chalcopyrite CdGeP2 (I-42d); DFT (PBEsol); enthalpy of formation -0.10 eV/atom [measured: formation enthalpy = -97.2 kJ/mol]
kagome Fe₃Sn₂; DFT-LDA; sound velocity, longitudinal 4.76 km s⁻¹; shear-wave speed 2.68 km s⁻¹; Debye temperature 361 K
hexagonal rhenium diboride; HSEsol; Debye temperature 774 K [measured: Debye temperature = 731 K (hexagonal ReB2 type, 295 K, from elastic constants, resonant ultrasound spectroscopy)]
matlockite-type lead fluorobromide; rVV10; enthalpy of formation -1.77 eV/atom
rock-salt cesium fluoride (Fm-3m, no. 225); HSE06 hybrid DFT; ε_inf 2.18 [measured: electronic permittivity = 2.16]
β-Ga2O3 (C2/m); HSE06+D3; static εr 10.6 [measured: static permittivity = 10 (approximate)]
γ-TiAl (P4/mmm); OFR2; enthalpy of formation -0.43 eV/atom [measured: formation enthalpy = -72.7 kJ/mol]
orthorhombic bismuth tungstate (Pca2₁, no. 29), structure relaxed at the r²SCAN level; DD-r²SCANH with spin-orbit coupling; theoretical energy gap 3.73 eV
Ti₂Ga (P6₃/mmc, no. 194); HSE06+D3; local spin moment on Ti 1.28 μ_B
CsCu₂I₃ (Cmcm, no. 63); LAK; lattice parameter along the a axis 10.357 Å; b-axis length 13.421 Å; cell parameter along the c axis 6.344 Å [measured: a = 10.548, b = 13.172, c = 6.097 Å (diffraction, on the paper's own axes)]
cyclohexasulfur (sulfur); r²SCAN+D4; sound velocity, longitudinal 3.19 km s⁻¹; shear-wave speed 1.90 km s⁻¹; Debye temperature 211 K [measured: S (α, orthorhombic, Fddd): Debye temperature = 527 K (298 K)]
CsDyZnTe₃ (Cmcm, no. 63); HSE06 hybrid DFT (remark: 4f levels left out); theoretical energy gap 2.15 eV [measured: band gap = 2.12 eV (orthorhombic, approximate)]
NaYbS₂ (R-3m, no. 166); DFT (PBEsol); enthalpy of formation -1.61 eV/atom
NbRh₃ (Pm-3m, no. 221); r²SCAN+D3; elastic stiffness c33 448 GPa; elastic stiffness c44 203 GPa; elastic stiffness c66 203 GPa
stannite-type copper cadmium tin selenide; HSE06+D3; enthalpy of formation -0.45 eV/atom
Tl3VS4 (I-43m); HSE06 hybrid DFT; enthalpy of formation -0.67 eV/atom
Na₂WO₄ (sodium tungstate) (Fd-3m, no. 227); HSEsol; theoretical energy gap 6.69 eV
Sr-åkermanite (strontium magnesium disilicate) (P-42₁m, no. 113); revTPSS; cell volume per atom 14.0 Å^3/atom [measured: volume = 13.81 Å³/atom (293 K, diffraction)]
Ni₃₁Si₁₂ (P321, no. 150); DFT (PBE); lattice parameter along the a axis 6.672 Å; cell parameter along the c axis 12.301 Å [measured: a = 6.667, c = 12.277 Å (γ, Ni31Si12 type)]
GdScS₃ (Pnma, no. 62); BLYP (remark: in its own antiferromagnetic order); magnetic moment per atom 0.00 μ_B/atom
alpha-yttrium; B3LYP; Debye temperature 250 K [measured: Debye temperature = 256 K (calorimetric)]
RbPb₂Br₅ (I4/mcm, no. 140); r²SCAN0; theoretical energy gap 4.80 eV [measured: optical gap = 3.42 eV (polarized optical absorption edge)]
NbSe3 (P21/m); r2SCAN meta-GGA; lattice parameter along the a axis 10.329 Å; b-axis length 3.511 Å; cell parameter along the c axis 15.839 Å; lattice angle β 109.10 °
Si (silicon); revPBE; lattice parameter along the a axis 5.493 Å [measured: a = 5.431 Å (face-centred cubic)]
Ag₂WO₄ (silver(I) tungstate) (Pnn2, no. 34); DFT (PBE) (remark: the highest of several in any direction); zone-center LO phonon frequency 859 cm-1
normal spinel magnesium aluminate; HSE06 hybrid DFT; ε_inf 2.87 [measured: electronic permittivity = 3 (from n squared)]
beta-cadmium tellurite; revPBE; enthalpy of formation -0.96 eV/atom [measured: CdTeO3 (phase not stated): formation enthalpy = -645.6 kJ/mol (crystalline)]
monazite neodymium phosphate; BEEF-vdW; isotropic shear modulus 54.6 GPa; polycrystalline elastic modulus E 140 GPa; polycrystalline Poisson's ratio ν 0.284; elastic stiffness c11 235 GPa; elastic stiffness c12 65.3 GPa; elastic stiffness c13 69.0 GPa [measured: shear modulus = 61 GPa (monazite), Young's modulus = 157 GPa (monazite)]
Ba₆Al₄(B₆O₁₃)(B₆O₁₄)(BO₃)₂ (P-1, no. 2); DFT (PBE); cell volume per atom 12.9 Å^3/atom [measured: volume = 12.44 Å³/atom (290 K, diffraction)]
chernovite (yttrium arsenate); r²SCAN+D4; theoretical smallest valence-to-conduction band separation at the same k-point 4.91 eV
RbClO3 (R3m); r2SCAN meta-GGA; atomization energy per atom 2.92 eV/atom
ZnB₁₂O₁₄(OH)₁₀ (P2₁/c, no. 14); revTPSS; enthalpy of formation -1.88 eV/atom